First-principles data

DFT (LDA) run on trigonal LiNbO3 finished: volume = 10.2 Å³/atom; vs observed: volume = 10.63 Å³/atom (293 K, diffraction)
DFT (r2SCAN) run on B3 Ti1 in C2/m finished: phonon-limited resistivity at 300 K = 12.1 μΩ cm
PET-OMAD-S+D3(BJ) (machine-learned potential) run on rhombohedral ZnIn2S4 in R3m, +1.5% biaxial strain in the (0001) plane finished: lowest optical phonon at the zone centre (negative if imaginary) = 32.93 cm⁻¹
LAK run on BaPtSn3 in I4mm finished: volume = 28.5 Å³/atom
DFT (PBEsol) run on C1 Ge2 Pb5 in Pmm2 finished: formation energy = 0.43 eV/atom
DFT (PBEsol) run on B1 Na1 O4 V1 in I-4 finished: computed band gap = 0.00 eV
PET-OMat-S (machine-learned potential) run on C4 Nb2 Ru1 W1 in P3m1 finished: volume = 10.9 Å³/atom
DFT (r2SCAN) run on Cd4 O8 Si1 Sn1 in I-4 finished: mean electron effective mass = 0.26 m_e